Simulation summary

HfZrW2N4O4 (Cm)
functional: PBEsol
calculated smallest direct gap: 1.473 eV

rock salt scandium(III) nitride, uniaxially strained by -2.4% along [110]
functional: r²SCAN
remark: doubtful: the gap is so narrow that the bands may be crossed or inverted
calculated smallest direct gap: 1.037 eV
experimental value: unstrained ScN (rock-salt, Fm-3m): smallest direct gap 2.1 eV

zinc blende boron monophosphide, uniaxially strained by -3% along [111]
functional: PBE
calculated smallest direct gap: 3.074 eV
experimental value: BP (F-43m): smallest direct gap 4.25 eV (film, photo- and electroreflectance)

tetragonal lanthanum oxide fluoride, uniaxially strained by -2.4% along [110]
functional: PBE
calculated smallest direct gap: 4.664 eV

cubic calcium hafnium oxide
functional: GW (G₀W₀@LDA)
calculated smallest direct gap: 5.958 eV

MgCdZnO3 (P3m1), +4.5% uniaxial strain along [0001], other dimensions held
functional: HSE06@PBE
calculated smallest direct gap: 1.796 eV

GaAlO3 (Cm, monoclinic), +1.5% (100) biaxial strain
functional: HSE06@PBE
calculated smallest direct gap: 5.042 eV
experimental value: GaAlO3 (alloy, R-3c): band gap 6.45 eV (film, XPS energy-loss onset)

α-NaAlO2 (R-3m), -2.4% biaxial strain in the (0001) plane
functional: HSE06@PBE
calculated smallest direct gap: 6.716 eV

Be4Se3S5 (P1, triclinic)
functional: r2SCAN+D3(BJ)-ATM
calculated smallest direct gap: 1.107 eV

Al3P2As (P3m1, trigonal)
functional: PBE0@PBE
calculated smallest direct gap: 3.983 eV

ZrSn3S8, two-dimensional (2D) nanosheet
functional: LDA
calculated smallest direct gap: 1.063 eV

Ge3N4 (I-43d)
functional: MS2
calculated smallest direct gap: 2.204 eV

GeZn5O6 (P3m1, trigonal)
functional: LDA
calculated smallest direct gap: 0.927 eV

GeSi7 (Amm2), -0.5% biaxial strain in the (100) plane
functional: GFN1-xTB (tight binding)
calculated smallest direct gap: 0.370 eV

SnSi6Ge7 (R3), -1.6% biaxial strain in the (0001) plane
functional: vdW-DF2
calculated smallest direct gap: 1.357 eV

alpha-PbO2-type tin(IV) oxide (Pbcn, orthorhombic)
functional: PBEsol
calculated smallest direct gap: 0.707 eV
experimental value: SnO2 (Pbcn): band gap 3.74 eV (film, optical transmission)

GeSi2N4 (R3m, rhombohedral), uniaxially strained by -3% along [0001]
functional: GFN1-xTB (tight binding)
calculated smallest direct gap: 2.769 eV

Li3AgCl4 (R-3m, rhombohedral)
functional: PBEsol
calculated smallest direct gap: 3.346 eV

Sn2CO2, two-dimensional (2D) nanosheet, +1.5% in-plane biaxial strain
functional: HSE06@PBE
calculated smallest direct gap: 2.104 eV

anatase TiO2 (I41/amd), on the lattice of NbO2
functional: PBE
calculated smallest direct gap: 2.081 eV
experimental value: unstrained TiO2 (anatase, I41/amd): smallest direct gap 3.5 eV

GaAl3O6 (Cm, monoclinic)
functional: HSE06@PBE
calculated smallest direct gap: 5.544 eV
experimental value: GaAl3O6 (alloy, R-3c): band gap 7.88 eV (film, XPS energy-loss onset)

Hg3Zn5S8 (P3m1, trigonal), +2% (0001) biaxial strain
functional: HSE06@PBE
calculated smallest direct gap: 1.445 eV

TlSe-type TlInTe2 (I4/mcm), +2% biaxial strain in the (110) plane, other dimensions held
functional: PBE
calculated smallest direct gap: 0.495 eV

cubic perovskite sodium metatantalate, under +1.5% shear between [110] and [001]
functional: LDA
calculated smallest direct gap: 2.898 eV
experimental value: unstrained NaTaO3 (orthorhombic, Pnma): band gap 4.1 eV (direct)